Experiment gives BaMgF4 (Cmc21) an optical gap of 9.5 eV (absorption onset from transmission and excitation spectra). BaMgF₄ (barium magnesium fluoride) (Cmcm, No. 63) was studied in HSE, where its calculated band gap equals 9.41 eV.
KScO₂ (R3̄m, No. 166) was studied in HSE, where its calculated band gap equals 5.37 eV.
Within r2SCAN+rVV10, LuAuSe₂ (P2/c, No. 13) is found to have a calculated band gap of 1.32 eV.
Within HSE, LuCd₂NbO₆ (P2₁/c, No. 14) is found to have a calculated band gap of 4.13 eV.